At the DFT (r2SCAN) level, V2GeC (P63/mmc) shows a percentage change in lattice constant a for a volume change of 1% of 0.35 and a % change in c per 1% change in cell volume of 0.30.

At the DFT (r2SCAN) level, RbNaO (P4/nmm) shows a Rb-projected mean phonon frequency of 82 cm^-1, a Na-projected mean phonon frequency of 214 cm^-1 and an O-projected mean phonon frequency of 253 cm^-1.

According to r2SCAN+U and HSE06, Al4Cr2O9 (No. 165) has a centre of the most intense infrared absorption band of 556 cm^-1, an integrated molar absorption coefficient of the strongest IR band of 4511 km/mol, a total infrared absorption intensity of 12699 km/mol and a maximum polar-mode LO frequency ω_LO of 848 cm^-1.

At the DFT (r2SCAN) level, CaMg5Se6 (No. 12) shows a phonon free energy at 50 K of 30 meV atom⁻¹, a phonon free energy at 100 K of 26 meV atom⁻¹, a phonon free energy at 200 K of 8 meV atom⁻¹, a phonon free energy at 298 K of -22 meV atom⁻¹, a phonon free energy at 600 K of -157 meV atom⁻¹ and a phonon free energy at 1000 K of -394 meV atom⁻¹.

According to DFT (r2SCAN), N4SiTi3 (No. 221) (remark: has imaginary modes; without LO-TO splitting) has a highest Γ-point phonon frequency of 569 cm^-1.

According to r2SCAN with spin–orbit coupling, MgCdSn2As4 (I-4) (remark: The undoped crystal's own electrons and holes change the coefficient by 10 μV/K or more up to 10¹⁸ per cm³ at 600 K and up to 10¹⁹ at 900 K, and the second set's often at heavier doping and lower temperature too. Those values, of which some even have their sign reversed, hang on the gap, and on giving electrons and holes the same relaxation time. r2SCAN usually makes a gap too narrow. HSE06 gives these bands a gap of 0.80 eV) has an undoped electrical conductivity over relaxation time along the a axis at 300 K of 6.4e-05 ×10¹⁸ per Ω m s, an undoped electrical conductivity over relaxation time along the a axis at 600 K of 0.025 ×10¹⁸ per Ω m s, an undoped electrical conductivity over relaxation time along the a axis at 900 K of 0.23 ×10¹⁸ per Ω m s, a c-axis electrical conductivity per relaxation time σ/τ of the undoped material at 300 K of 6.7e-05 ×10¹⁸ per Ω m s, a c-axis electrical conductivity per relaxation time σ/τ of the undoped material at 600 K of 0.025 ×10¹⁸ per Ω m s and a c-axis electrical conductivity per relaxation time σ/τ of the undoped material at 900 K of 0.23 ×10¹⁸ per Ω m s.

Measurements on LiSm2IrO6 (P21/c) find a volume of 11.79 Å³/atom (diffraction). At the DFT (r2SCAN) level, LiSm2IrO6 (P21/c) shows an average volume per atom of 11.7 A^3/atom.

According to r2SCAN with spin–orbit coupling, holes in P5Pr (No. 11) (remark: The undoped crystal's own electrons and holes change the coefficient by 10 μV/K or more up to 10¹⁸ per cm³ at 300 K, up to 10²⁰ at 600 K and up to 10²⁰ at 900 K, and the second set's often at heavier doping and lower temperature too. Those values, of which some even have their sign reversed, hang on the gap, and on giving electrons and holes the same relaxation time. r2SCAN usually makes a gap too narrow. In the DFT code and without spin-orbit coupling, HSE06 gives these bands a gap of 0.53 eV) has a Seebeck coefficient α for a doping density of 1e+18/cm³ at 900 K of -47 μV K⁻¹, a Seebeck coefficient α for a doping density of 1e+19/cm³ at 900 K of -17 μV K⁻¹, a Seebeck coefficient α for a doping density of 1e+20/cm³ at 900 K of 173 μV K⁻¹ and a Seebeck coefficient α for a doping density of 1e+21/cm³ at 900 K of 112 μV K⁻¹.